Computed values

GeBr3 [R-3, no. 148] / r2SCAN+D3(BJ) / V/N: 35 Å3/atom
CaPtS3 [P63/mmc] / MACE-MPA-0 (machine-learned potential) (remark: doubtful: it relaxed to a cell whose proportions differ from the given one's by over 8%) / V/N: 21 Å3/atom
Cd3S2Te [Cm, no. 8], (001) in-plane biaxial strain of +4.5%, no out-of-plane cell relaxation / DFT-HSE06 / average nearest-neighbor distance ⟨d_NN⟩: 2.659 Å / smallest first-neighbour distance of sulfur: 2.591 Å / maximum first-shell bond length around sulfur: 2.753 Å
ScTiO3 [Pmn21, no. 31] / DFT-r2SCAN / calculated bandgap: 0.2 eV
AgLiCdSiSe4 [I-4, no. 82] / DFT-PBEsol / V/N: 24 Å3/atom
MoCo3Si5 [I-4m2] / DFT-r2SCAN / formation energy from the elements: -0.4 eV per atom
LaZnAl [P63mc], +3.38% shear strain between [11-20] and [1-100] / DFT-PBEsol / strain-induced change in total energy: 3.389 meV atom⁻¹ / shear stress: 1.381 GPa
Rb2UBr6 [Fm-3m], +1.5% biaxial strain in the (001) plane / DFT-PBEsol / highest spin magnetic moment among all atomic sites: 1.922 μ_B / strain-induced change in total energy: 0.679 meV atom⁻¹ / average in-plane stress (tensile positive): 0.212 GPa
YLuH2O2S2 [Pm, no. 6] / LAK / hole effective mass (harmonic mean over directions): 1.046 m0
Pt5Cu [P4/mmm, no. 123] / DFT-r2SCAN / DOS near E_F (about ±0.2 eV): 1.482 states/eV per atom
CsNaZnS2 [C2/c], +1.5% uniaxial strain along [100] / DFT-PBEsol / electron effective mass m*: 0.25 m0
TaNb3Co4P4 [Pm], at 6 GPa / M11-L / calculated bandgap: 0.0 eV
Cu2MoBr6 [R-3, no. 148] / r2SCAN+rVV10 / formation energy from the elements: -0.7 eV per atom
CrRePt6 [P4/mmm] / PBEsol+SOC / calculated bandgap: 0.0 eV
Ga3Se2S [P3m1] / HSE06+D3 / electron effective mass m*: 0.22 m0
Ga5Sb3N7As [P3m1, no. 156] / DFT-r2SCAN (remark: doubtful: it includes the strain energy of another functional's geometry) / formation energy from the elements: 0.1 eV per atom
Nb2AuC [P63/mmc, no. 194] / DFT-r2SCAN / calculated bandgap: 0.0 eV
C3H5N9 [P-1, no. 2], (001) in-plane biaxial strain of -2% / r2SCAN+D3(BJ) / V/N: 9 Å3/atom [measured: unstrained C3H5N9 (P-1): volume 9.92 Å³/atom (150 K, diffraction)]
TiTaSTe3 [P3m1, no. 156] / r2SCAN+rVV10 / V/N: 25 Å3/atom
Sr3ScPt4 [P4/mmm, no. 123] / DFT-PBEsol / B_0: 76 GPa
Pb4MgSe4Te [R3m, no. 160] / DFT-HSE06 / calculated bandgap: 0.7 eV
Sc2CF2 [R-3m, no. 166], applied [11-20]–[0001] shear of +0.75% / r2SCAN+D3(BJ) / calculated min. direct gap: 1.691 eV
AgAuBr4 [C2/m, no. 12] / rev-vdW-DF2 / formation energy from the elements: -0.4 eV per atom
Cd3Hg5O8 [P1, no. 1] / rev-vdW-DF2 (remark: doubtful) / hole effective mass (harmonic mean over directions): 1.402 m0